Formula	Symmetry	System	Functional	Volume per atom [Å³/atom]	experiment
Al2B5	P21/m	-	DFT-r2SCAN	8.8	-
K4Fe3BO8	Cc	-	r2SCAN+U	14.1	-
PbSc2O2	I4/mmm	-	DFT-r2SCAN	17.5	-
YZn4Ge2	P63/mmc	-	DFT-r2SCAN	19.6	-
CuBO2	I-4	-	DFT-r2SCAN	12.4	-
ZrFe2Cu	R3m	-	DFT-r2SCAN	14.3	-
SbBSeS3	Cmcm	-	r2SCAN+rVV10	20.9	-
ScAl2B6	P6/mmm	-	DFT-r2SCAN	8.9	-
Ag2Mg2SiO5	P21/m	-	DFT-r2SCAN	13.9	-
MgAl2SiO6	P21/c	-	DFT-r2SCAN	9.7	-
La3As4	P-1	-	r2SCAN+rVV10	28.8	-
FePtInO5	Cc	-	r2SCAN+U	11.1	-
MoCo3Ni3	P4mm	-	DFT-r2SCAN	11.3	-
CuAuTa2Se5	P21/m	-	r2SCAN+rVV10	21.2	-
Sc2RhO5	C2/m	-	DFT-r2SCAN	12.9	-
Li5GaS4	P-42m	-	r2SCANh	17.1	-
Au2Se	P4/nmm	no spin	r2SCAN+rVV10	24.0	-
HfTiSe3	Pbcn	-	r2SCAN+rVV10	22.0	-
Sr12Co5MnGa6As6O18	C222	-	DFT-r2SCAN	15.2	-
ScZnIn	F-43m	-	DFT-r2SCAN	21.3	-
VO2	Pbcn	-	DFT-r2SCAN	9.7	VO2 (P21/c): volume = 9.84 Å³/atom (diffraction)
Sr2C	P4/mmm	-	DFT-r2SCAN	36.0	-
Ti2AlN	P63/mmc	-	DFT-r2SCAN	13.1	-
palmierite-type barium orthovanadate	-	-	DFT-r2SCAN	15.9	volume = 15.79 Å³/atom (diffraction)